DFT results

* TaGe2 [P6222]: optB86b-vdW (remark: doubtful: it includes the strain energy of another functional's geometry) E_form -0.25 eV/atom
* Ti3MoRh [Cmcm], (001)-oriented surface, 8.8 Å film: DFT (r2SCAN) density of electronic states g(E) within roughly 0.2 eV on either side of the Fermi level 0.852 states/eV per atom
* Mg2ZnN2 [I4/mmm], (110) surface, 6.6 Å film: DFT-PBEsol electron affinity χ 3.51 eV
* MgBeSi2P4 [I-4], Au-for-Mg substitution, 1 in 4: DFT-PBEsol ΔE_sub 1.26 eV
* Hf5NbRh4 [P4/mmm], (110)-oriented surface, 4.7 Å film: vdW-DF2 (remark: doubtful: it includes the strain energy of another functional's geometry) surface energy γ 1.38 J/m2
* Hf2TiO6 [P4_2/mnm]: DFT-PBEsol cell volume per atom 11.7 A^3/atom
* Ba6Pt2Au [P-31m], neutral vacant Ba site, 27-atom cell: hybrid DFT (HSE06) (remark: doubtful) density of electronic states g(E) within roughly 0.4 eV on either side of the Fermi level 0.531 states/eV per atom
* L12 AuCu3 [Pm-3m], Cr substituting for Au, 1 in 8: mBEEF (remark: doubtful) total spin magnetic moment of the cell 3.655 μ_B
* manganese [P6_3/mmc], (0001)-oriented surface, 9.9 Å film: hybrid DFT (HSE06) density of electronic states g(E) within roughly 0.2 eV on either side of the Fermi level 0.585 states/eV per atom
* Cd2HgSeTe2 [Cmc2_1], Bi-for-Se substitution, 1 in 6: hybrid DFT (HSE06) (remark: doubtful: it includes the strain energy of another functional's geometry) ΔE_sub 2.30 eV
* ordered Sn0.25Si0.25Ge0.5 [Pmc2_1], Pb-for-Sn substitution (site 1 of 2), 1 in 8: DFT (LDA) (remark: doubtful: it includes the strain energy of another functional's geometry) ΔE_sub 0.56 eV
* ScTa2Ru [Immm], (010) surface, 9.0 Å film: PET-OMat-S (machine-learned potential) surface energy γ 2.01 J/m2
* EuFe2P2 [I4/mmm], (101)-oriented surface, 3.5 Å film: DFT (r2SCAN) calculated VBM–CBM gap 0.00 eV; vs expt.: bulk EuFe2P2 (I4/mmm): band gap = 0 eV (metallic, no gap)
* LiMgN [F-43m], (110) surface, 5.3 Å film: DFT (LDA) surface energy γ 1.64 J/m2
* Ba2IrAuGe [P4/nmm], (110) surface, 6.5 Å film: HSE12s calculated VBM–CBM gap 0.00 eV
* Ba2MgF6 [P-3m1], (10-10)-oriented surface, 14.9 Å film: hybrid DFT (HSE06) surface energy γ 0.60 J/m2
* CaAg2GeSi [I4mm], (100)-oriented surface, 4.3 Å film: DFT-PBEsol density of electronic states g(E) within roughly 0.2 eV on either side of the Fermi level 0.572 states/eV per atom
* FeCo5Zn2 [I4/mmm], (100) surface, 3.9 Å film: hybrid DFT (HSE06) (remark: doubtful: the cells may be in different spin or electronic states, so their differences needn't come from the stated change) magnetic moment 1.53 μB/atom
* Sc3Rh4Zn [R-3m]: PET-OMat-S (machine-learned potential) C44 55.69 GPa, Poisson's ratio (Hill) 0.316, longitudinal sound speed in the polycrystalline material 5.248 km/s, polycrystalline transverse sound velocity 2.720 km/s, Debye temperature derived from elastic moduli 359.8 K
* Pd3Bi [Pmma], (100)-oriented surface, 7.0 Å film: DFT (r2SCAN) surface energy γ 0.96 J/m2
* ZrPt6Zn5 [C2/m], neutral Zn vacancy (site 2 of 3), 36-atom cell, from the pure elements: BEEF-vdW (remark: doubtful: it includes the strain energy of another functional's geometry) defect formation energy 0.95 eV
* Cu4Zn3Al2 [P-3m1], (10-10)-oriented surface, 7.2 Å film: r2SCAN+rVV10 (remark: doubtful: the cells may differ in a second way, such as a distortion that only some of them made, so their differences needn't come from the stated change) electron work function 4.47 eV
* AgCNS [Pnnm], Se substituting for S, 6.25% Se: RS-DDH calculated width of the largest electronic gap close to E_F 4.438 eV, calculated E_LUMO − E_HOMO 4.438 eV; vs expt.: AgCNS (C2/c): band gap = 3.4 eV (powder, nanostructure, diffuse reflectance)
* Mo4Al3 [I4/mmm], Ga-for-Al substitution (next to 8 Al and 6 Mo), 1 in 15: hybrid DFT (HSE06) density of electronic states g(E) within roughly 0.4 eV on either side of the Fermi level 0.371 states/eV per atom